Simulation summary

According to r²SCAN+rVV10, InSbSe₆Si₂ in #163 has a formation energy of -0.49 eV per atom. According to r²SCAN+U, sodium cuprate(III) in #58 (temperature: 300) has a lattice thermal conductivity in its best direction at 300 K by the Boltzmann equation in r2SCAN+U of 35.79 W/(m K), a mean lattice thermal conductivity with one isotope of each element at 300 K by the Boltzmann equation in r2SCAN+U of 15.55 W/(m K), a share of the heat-carrying phonons' scattering that is by four-phonon collisions at 300 K by the Boltzmann equation in r2SCAN+U of 12.8 %, a free path beyond which half of the heat is carried at 300 K by the Boltzmann equation in r2SCAN+U of 18.4 nm, a lattice thermal conductivity along a at 300 K by the Boltzmann equation in r2SCAN+U of 4.83 W/(m K) and a lattice thermal conductivity along b at 300 K by the Boltzmann equation in r2SCAN+U of 5.67 W/(m K). According to Meep, on r²SCAN with the gap of HSE06, CdMoN₄Zn₂ in #31 has a wire-grid extinction ratio at 193 nm of 32.9 dB and a wire-grid transmittance at 193 nm of 24 %. At the phonons alone in r²SCAN, at 300 K level, B₅BeZr₃ in #155 (spin-orbit: if heavy) shows a phonon-limited resistivity at 300 K in r2SCAN, with any correction for spin-orbit coupling of 7.40 μΩ cm and a mean free path of electrons at 300 K in r2SCAN, with any correction for spin-orbit coupling of 19.5 nm. As measured, ZnSnP2 (chalcopyrite, I-42d) has a bulk modulus of 69.4 GPa (298 K). According to r²SCAN+rVV10, zinc tin phosphide in #26 has a bulk modulus of 76 GPa. According to r²SCAN, ordered Mg₀.₅Cd₀.₅ in #221 has a ratio of the second-greatest to the greatest of the three principal plasma energies of 1, a share of sunlight that a flat surface absorbs of 13 %, a transmittance of daylight through a film 10 nm thick of 17 %, a plasmonic quality −ε1/ε2 at 633 nm of 1.29, a reflectance at 633 nm of 80 % and a contrast of the reflectance between polarisations at 633 nm of 0 points. Experiment gives VO2 (monoclinic M1, P21/c) a bulk modulus of 194 GPa (single crystal, 300 K, single-crystal XRD equation of state). At the r²SCAN level, vanadium dioxide in #87 shows a bulk modulus of 147 GPa. At the r²SCAN, from the Fermi surface level, Ag₃Al₃Zn₅ in #156 shows a mean plasma frequency of 6.60 eV. At the HSE06 with spin-orbit coupling level, B₃BiN₃Sb in #143 shows a share of the conduction edge's spins on one axis in HSE06 of 50 %, a spin splitting at the conduction edge in HSE06 of 124 meV, a band gap with spin-orbit coupling in HSE06 of 0.62 eV, a spin splitting at the valence edge in HSE06 of 20 meV, a linear coefficient of the conduction edge's spin splitting in HSE06 of 3.01 eV Å and an overall share of the conduction edge's spins on one axis in HSE06 of 50 %. According to a model fitted to full electron-phonon transport (PBEsol, on bands fitted to HSE06's, with spin-orbit coupling), 2H-molybdenum diselenide (carriers: electrons) has a best power factor with electrons, as a mean over directions, by a model fitted to full matrix elements of 35 μW/(cm K²). According to r²SCAN, ReAlSi in I4mm has a shear modulus of 183 GPa and a Young's modulus of 432 GPa. At the r²SCAN+rVV10 level, Zn4Ge3Se10 in I-42d shows a volume of 24.3 Å³ per atom.